First-principles data

* titanium (#191), non-spin-polarized: DFT (r2SCAN) ΔEf 0.00 eV/atom
* Au₃K₂RbP₂ (#166): r²SCAN+rVV10 bulk modulus B 30 GPa
* wadeite (ZrK₂Si₃O₉): hybrid DFT (HSE06) calculated electronic band gap 6.77 eV
* SnZnCa (0001) (#194): DFT (r2SCAN) surface energy σ 0.79 J/m²
* Hf3TiN4 (R-3m), (01-18) surface: DFT (r2SCAN) work function Φ 2.23 eV
* AlFe₃Na₄O₈ (010) (#1): DFT (r2SCAN) (remark: may be polar) surface energy σ 1.15 J/m²
* Ga₂Cu₁₃ (#12): DFT (r2SCAN) ΔEf -0.06 eV/atom
* SnPb₄Se₅ (#166): r²SCAN+rVV10 bulk modulus B 55 GPa
* uzonite (tetraarsenic pentasulfide), (111) face: r²SCAN+rVV10 surface energy σ 0.19 J/m²
* Ni₄MgAs₂ (#136): DFT (r2SCAN) bulk modulus B 150 GPa
* NiCa₂C₂ (#15): DFT (r2SCAN) mass density 3.17 g cm⁻³, decomposition energy (negative if stable) 58 meV atom⁻¹, cohesive energy Ec 4.99 eV/atom, D(EF) 0.48 per eV per atom
* CaRh3B2 (P6/mmm), (30-31) surface: DFT (r2SCAN) surface energy σ 1.97 J/m²
* Ga₃Ir₂La (#63): DFT (r2SCAN) mass density 11.09 g cm⁻³, decomposition energy (negative if stable) 30 meV atom⁻¹, cohesive energy Ec 5.20 eV/atom, D(EF) 0.43 per eV per atom
* zinc blende beryllium monosulfide (#216): DFT (r2SCAN) calculated direct band gap 6.21 eV
* 3R-copper scandium oxide: hybrid DFT (HSE06) calculated electronic band gap 3.60 eV [expt.: optical gap = 3.88 eV (3-layer polytype, powder, UV-vis absorption spectra)]
* Mn₂SrF₆ (201) (#62): r²SCAN+U ionization potential 5.35 eV
* TaTiGaO₆ (#102): DFT (r2SCAN) cell volume per atom 10.7 Å^3/atom
* Sn₂GaGd (#123): DFT (r2SCAN) mass density 8.06 g cm⁻³, decomposition energy (negative if stable) 53 meV atom⁻¹, cohesive energy Ec 3.80 eV/atom, D(EF) 0.35 per eV per atom
* Li4B2O5 (C2/c): DFT (r2SCAN) magnetization M 0.00 μB per atom
* Pt₂Ni₅ (#12): DFT (r2SCAN) shear modulus 91 GPa, Young modulus 240 GPa
* tungsten sulfide selenide (#164): G0W0@r²SCAN (with r²SCAN's spin-orbit coupling added) calculated G0W0+SOC direct band gap 1.90 eV, calculated ΔEg (direct minus fundamental, SOC-corrected G0W0) 0.68 eV
* Ti2Co3Pt3 (Pmmm), (102) surface: DFT (r2SCAN) surface energy σ 2.47 J/m²
* ZrSrGeO₅ (#15): hybrid DFT (HSE06) calculated direct band gap 5.52 eV
* Tl₄SiS₄ (010) (#9): DFT (r2SCAN) surface energy σ 0.16 J/m²